InN$_{2}$Sc (space group R-3m), at 4 gigapascals | DFT-PBEsol | atomic volume: 11.6 A^3/atom
2H-silicon carbide, biaxially strained by +1.5% in the (10-10) plane | Vashishta (force field) | atomic volume: 10.4 A^3/atom [measured: unstrained SiC (P63mc): volume = 10.34 Å³/atom (diffraction)]
GeTa2C2Sn (space group P3m1), biaxial ε_∥ = +0.5%, (0001) plane | DFT (LDA) | atomic volume: 16.5 A^3/atom
C$_{2}$GaNb (space group P6$_{3}$mc), biaxially strained by +1.5% in the (11-20) plane | WC | atomic volume: 13.6 A^3/atom